{"compound": "monoclinic Be₄ReN₅", "space_group": "Cc, No. 9", "system": "compare: mixture", "method": "RPBE against the same mixture", "energy above the competing-phase mixture (RPBE) [meV/atom]": 106}
{"compound": "Li2ZrV2O5", "space_group": "C2/m", "method": "r2SCAN", "enthalpy of formation [eV atom⁻¹]": -2.70}
{"compound": "rhombohedral Li₂BeH₄", "space_group": "R3̄, No. 148", "method": "r2SCAN", "enthalpy of formation [eV atom⁻¹]": -0.30}
{"compound": "tetragonal KRh₂Te₂", "space_group": "I4/mmm, No. 139", "system": "spin polarisation off", "method": "r2SCAN", "enthalpy of formation [eV atom⁻¹]": -0.52}
{"compound": "monoclinic Ba(IO₃)₂", "space_group": "C2/c, No. 15", "method": "PBE", "average volume per atom [A^3/atom]": 21.0}
{"compound": "monoclinic Cs₄Sn₃I₂Br₁₀", "space_group": "C2/m, No. 12", "method": "r2SCAN", "average volume per atom [A^3/atom]": 40.5}
{"compound": "WCo", "space_group": "P4/mmm", "method": "r2SCAN with spin-orbit coupling in second variation", "orbital contribution μL to the moment of the most magnetic atom in r²SCAN [μB]": 0.091}
{"compound": "monoclinic RbTa(PO₄)₂", "space_group": "C2/m, No. 12", "method": "r2SCAN", "average volume per atom [A^3/atom]": 15.8}
{"compound": "triclinic K₃Fe₄(PO₄)₄", "space_group": "P1, No. 1", "method": "r2SCAN", "average volume per atom [A^3/atom]": 15.2}
{"compound": "monoclinic Li₂Ag₂Bi₂NiO₈", "space_group": "P2/m, No. 10", "method": "r2SCAN+U", "enthalpy of formation [eV atom⁻¹]": -1.11}
{"compound": "orthorhombic LaI₃", "space_group": "Fddd, No. 70", "method": "r2SCAN", "enthalpy of formation [eV atom⁻¹]": -1.75, "experiment": "LaI3 (orthorhombic, Cmcm): formation enthalpy -700 kJ/mol"}
{"compound": "hexagonal close-packed Tc", "method": "r2SCAN", "magnetization M [μB/atom]": 0.00}
{"compound": "triclinic SbCl₅·H₂O", "space_group": "P1, No. 1", "method": "r2SCAN+D4", "average volume per atom [A^3/atom]": 22.6}
{"compound": "defect chalcopyrite CdIn2Te4", "space_group": "I-4", "method": "HSE06+D3", "calculated band gap [eV]": 1.73, "experiment": "band gap 1.2 eV (295 K, photocurrent spectroscopy)"}
{"compound": "tetragonal Bi₂O₂ICl", "space_group": "P4mm, No. 99", "method": "r2SCAN+rVV10", "average volume per atom [A^3/atom]": 21.6}
{"compound": "tetragonal CsCuZnP₄", "space_group": "I4̄m2, No. 119", "system": "spin polarisation off", "method": "r2SCAN", "mass density [g/cm^3]": 4.46, "cohesive energy [eV atom⁻¹]": 3.11, "DOS at EF [per eV per atom]": 0.20}